{"formula": "ThZnAsN", "sg": "No. 166", "xc": "r2SCAN", "formation energy per atom [eV per atom]": -1.32}
{"formula": "ZrCuGe", "sg": "Pnma", "xc": "r2SCAN", "flat-surface absorptance averaged over the solar spectrum [%]": 49, "plasmonic figure of merit −ε′/ε″ at 300 nm": 0.00, "reflectivity at 300 nm [%]": 43, "T_vis (daylight, 10 nm thick film) [%]": 24, "difference in %R between polarizations (λ = 300 nm) [points]": 2, "second-largest principal plasma energy ħω_p as a fraction of the largest": 0.77}
{"formula": "LaLuSc2O6", "sg": "No. 11", "xc": "r2SCAN", "net magnetization [Bohr magnetons per atom]": 0.00}
{"formula": "Pa5SnSb3", "sg": "No. 193", "xc": "PBEsol, quasi-harmonic to first order", "PBEsol coefficient of linear thermal expansion (CLTE) at 300 K, averaged over the three axes [ppm/K]": 8.8, "PBEsol mean coefficient of linear thermal expansion (CLTE) between 300 and 1000 K [ppm/K]": 9.5, "Grüneisen γ (PBEsol, 300 K)": 1.66, "PBEsol thermal pressure coefficient at 300 K [MPa/K]": 2.83}
{"formula": "Bi4O7", "sg": "Pnma", "xc": "r2SCAN+rVV10", "theoretical density [g/cm³]": 9.44, "energy above the convex hull of competing phases [meV/atom]": 23, "E_coh per atom [eV per atom]": 3.98}
{"formula": "KAlF4", "sg": "R-3m", "case": "no spin", "xc": "r2SCAN", "V/N [Å^3/atom]": 15.8, "experimental value": "KAlF4 (P4/mbm): volume 13.06 Å³/atom (diffraction)"}
{"formula": "Ti2NbO4", "sg": "No. 139", "xc": "PBEsol", "net magnetization [Bohr magnetons per atom]": 0.00}
{"formula": "Ba4Mg21Te5", "sg": "P321", "xc": "r2SCAN+rVV10", "V/N [Å^3/atom]": 28.9}
{"formula": "BaBiO2Cl", "sg": "No. 63", "xc": "G₀W₀@r2SCAN (with r2SCAN's spin-orbit coupling added)", "calculated spin-orbit-corrected G0W0 minimum direct gap [eV]": 4.73, "calculated offset of the smallest direct gap above the band gap in G0W0 with SOC [eV]": 0.03}
{"formula": "Zn2TlSb2", "sg": "No. 108", "xc": "r2SCAN", "formation energy per atom [eV per atom]": -0.04}
{"formula": "Ba2BiInS5", "sg": "No. 36", "xc": "r2SCAN+rVV10", "net magnetization [Bohr magnetons per atom]": 0.00}
{"formula": "Ba3Sn4F2", "sg": "No. 139", "xc": "r2SCAN+rVV10, from the optical spectrum", "ω_p,intra [eV]": 5.42}
{"formula": "Li4MgSeS2", "sg": "No. 160", "xc": "HSE06", "net magnetization [Bohr magnetons per atom]": 0.00}
{"formula": "rhombohedral cesium germanium trichloride", "xc": "r2SCAN+rVV10", "m_p* (large electron polaron) [m_e]": 1.074, "m_pol* (large hole polaron) [m_e]": 0.341, "electron Fröhlich coupling constant α": 3.07, "large-polaron binding energy E_p (electrons) [meV]": 78.8, "Fröhlich α_h": 1.97, "large hole polaron binding energy [meV]": 49.8}
{"formula": "MoNiP2", "sg": "No. 194", "xc": "PBEsol, from the Fermi surface", "mean intraband plasma frequency [eV]": 3.59}
{"formula": "antifluorite rubidium selenide", "xc": "an independent-particle absorption spectrum (r2SCAN+rVV10, shifted to HSE06's gap)", "high-frequency dielectric constant ε_∞ in the independent-particle approximation": 3.30, "Δn(ω→0) in the IPA": 0.000, "long-wavelength refractive index (IPA)": 1.82, "Abbe coefficient": 10.3, "spread of the absorption onset energy E_onset between polarisations [eV]": 0.00, "calculated optical absorption edge minus bandgap [eV]": 0.35}
{"formula": "In13N3", "sg": "P3m1", "xc": "r2SCAN+rVV10", "theoretical density [g/cm³]": 7.17, "E_coh per atom [eV per atom]": 3.05, "N(E_F) [per eV per atom]": 0.27}
{"formula": "Pb2IBr2Cl", "sg": "No. 26", "xc": "r2SCAN+rVV10", "V/N [Å^3/atom]": 30.1}
{"formula": "LiY2AgS4", "sg": "No. 12", "xc": "r2SCAN", "V/N [Å^3/atom]": 20.9}
{"formula": "Mg9NiCu8Sn9", "sg": "No. 119", "xc": "r2SCAN", "calculated energy gap [eV]": 0.00}
{"formula": "Lu2OsAu", "sg": "No. 225", "xc": "PBEsol", "theoretical density [g/cm³]": 15.90, "N(E_F) [per eV per atom]": 0.49}
{"formula": "NaLiRa2F6", "sg": "No. 225", "xc": "r2SCAN+rVV10", "static dielectric constant κ": 13.3}
{"formula": "Os6RhIr", "sg": "No. 187", "xc": "r2SCAN", "TDDFT absorption depth at 30.4 nm [nm]": 18.1, "TDDFT absorption depth at 58.4 nm [nm]": 3.4, "TDDFT reflectance at 30.4 nm [%]": 1.77, "TDDFT reflectance at 58.4 nm [%]": 38.6}
{"formula": "tetragonal scheelite BVO", "xc": "r2SCAN", "conduction-band density of states effective mass [m_e]": 4.50, "minimum directional electron effective mass [m_e]": 0.96, "heaviest principal electron mass [m_e]": 8.22, "energy of the next band above the CBM at the same k-point, relative to the CBM [eV]": 0.56, "hole DOS mass [m_e]": 4.51, "smallest principal effective mass of holes [m_e]": 1.13}